Simulation summary

At the PBE level, TaVO5 in Pmm2, orthorhombic (+3% shear strain between [010] and [001]) shows a theoretical bandgap energy of 0.88 eV.
At the PBE+D3(BJ) level, TaReS4 in P-6m2 shows a near-Fermi-level density of states (DOS, window half-width ≈ 0.2 eV) of 0.675 states/eV per atom, a spin polarization ratio near the Fermi energy of 10.73 % and a highest spin magnetic moment among all atomic sites of 0.261 μB.
At the PBE level, Zn3Ge2 in P4/mbm, tetragonal (at 8 GPa) shows a relative volume change of -10.26 %.
According to LDA, GaAl3N4 in Cm, monoclinic has a theoretical bandgap energy of 3.77 eV. Measurements on GaAl3N4 (alloy, P63mc) find a band gap of 5.2 eV (film, doped, 295 K, photoluminescence).